Computed values

Calculations on AgEuCaSi3 (Fmmm, No. 69) with r²SCAN yield a bulk modulus of 68 GPa. When MgSe (Fm-3m) is measured, the bulk modulus is 62.8 GPa (powder, energy-dispersive X-ray diffraction under pressure). Calculations on rock-salt magnesium selenide (Fm-3m, No. 225) with r²SCAN yield a bulk modulus of 66 GPa. Calculations on CuAu-ordered AlGaAs2 (P-4m2, No. 115) with r²SCAN yield a bulk modulus of 74 GPa. With r²SCAN, we obtain for Cu4Y3Si4 (Immm, No. 71) a bulk modulus of 114 GPa. Calculations on BiCuOTe (P4/nmm) with r²SCAN yield a bulk modulus of 75 GPa. With r²SCAN, we obtain for palladium silicide (Pd2Si) (P-62m, No. 189) a bulk modulus of 192 GPa. With r²SCAN, we obtain for HfY4N5 (I4, No. 79) a bulk modulus of 181 GPa. Calculations on VTa3C4 (Pm-3m, No. 221) with r²SCAN yield a bulk modulus of 317 GPa. With r²SCAN+rVV10, we obtain for ThSiTe (I4/mmm, No. 139) a bulk modulus of 81 GPa. With r²SCAN, we obtain for Ca3AsCl3 (Pm-3m, No. 221) a bulk modulus of 41 GPa. With r²SCAN+rVV10, we obtain for Zn2PN3 (Cmc21) a bulk modulus of 200 GPa. Calculations on SeO2 (P42/mbc) with r²SCAN+rVV10 yield a bulk modulus of 32 GPa. With r²SCAN+rVV10, we obtain for TiTe5 (Cmcm) a bulk modulus of 26 GPa. Calculations on Ti8C5 (R-3m) with r²SCAN yield a bulk modulus of 180 GPa. With r²SCAN, we obtain for BaZnOS (Cmcm) a bulk modulus of 67 GPa. With r²SCAN, we obtain for Fe4MnHf (F-43m, No. 216) a bulk modulus of 136 GPa. With r²SCAN+U, we obtain for NiGeTeO6 (P-31c, No. 163) a bulk modulus of 160 GPa. With r²SCAN+rVV10, we obtain for rock-salt scandium bismuthide (Fm-3m, No. 225) a bulk modulus of 66 GPa. Calculations on Ti3ZnN (Cmcm) with r²SCAN yield a bulk modulus of 160 GPa. With r²SCAN, we obtain for CrB-type GaSc a bulk modulus of 83 GPa. With r²SCAN+rVV10, we obtain for Ga4GeSb2Se (I-42m, No. 121) a bulk modulus of 58 GPa. Calculations on V3GaC2 (P63/mmc) with r²SCAN yield a bulk modulus of 216 GPa. Calculations on Pd4Fe3 (I4/mmm, No. 139) with r²SCAN yield a bulk modulus of 179 GPa. Calculations on Ti4ScN5 (C2/m, No. 12) with r²SCAN yield a bulk modulus of 275 GPa. Calculations on GaSc4Te3 (P2/c, No. 13) with r²SCAN+rVV10 yield a bulk modulus of 67 GPa. Calculations on double perovskite MoNiBa2O6 with r²SCAN+U yield a bulk modulus of 144 GPa.